Calculated properties

* KRhSe2 (P-3m1), (10-10) surface, 16.5 Å film: HISS+SOC calculated smallest direct gap 1.855 eV
* PbCO₂Cl(110) surface (No. 12), 16.6 Å thick film: HSE06 calculated smallest direct gap 4.619 eV
* K2CaBr4 (C2/m), (100) surface, 18.3 Å film: N12-SX calculated smallest direct gap 5.277 eV
* ScTaO4 (Pmn21), (100) surface, 7.8 Å film: rMS-RPBEl calculated smallest direct gap 4.915 eV
* CuHg₂InSe₄ (No. 8): HSE06 calculated smallest direct gap 0.273 eV
* YbCuSb (P63mc), (11-20) surface, 4.5 Å film: PBEsol (remark: doubtful) calculated smallest direct gap 0.192 eV
* CuCdAlS₃ (No. 8): HISS calculated smallest direct gap 2.499 eV
* Ca2ZrO4 (Pbam), (100) surface, 11.4 Å film: r2SCAN+D3(BJ)-ATM calculated smallest direct gap 3.167 eV
* CdHg3S2Te2 (R3m), (11-20) surface, 10.9 Å film: HISS calculated smallest direct gap 1.513 eV
* K₂CdGeSe₄, (100) surface slab, thickness ≈ 8 Å, indices referred to the ordered cell: PBEsol+D3(BJ) calculated smallest direct gap 1.610 eV
* Sn₅S₆Se₄ (No. 12), free-standing 2D crystal, 1L: HISS calculated smallest direct gap 2.107 eV [observed: bulk SnS1.2Se0.8 (alloy, P-3m1): optical gap = 1.71 eV (300 K, piezoreflectance)]
* HfSnS4 (C2/c): r2SCAN+rVV10 calculated smallest direct gap 1.361 eV